First-principles data

Cs₂GeI₄ [No. 139]; G0W0 with spin-orbit coupling; calculated bandgap: 1.43 eV
SiTeS [P21/c]; DD-r2SCANH with spin-orbit coupling; calculated bandgap: 3.09 eV
ordered Zr₀.₅Ti₀.₅B [No. 38]; r2SCAN; calculated bandgap: 0.00 eV
CuCd₂InSe₄ [No. 8]; HSE06; calculated bandgap: 0.70 eV; vs observed: CuCd2InSe4 (alloy, F-43m): band gap 1.05 eV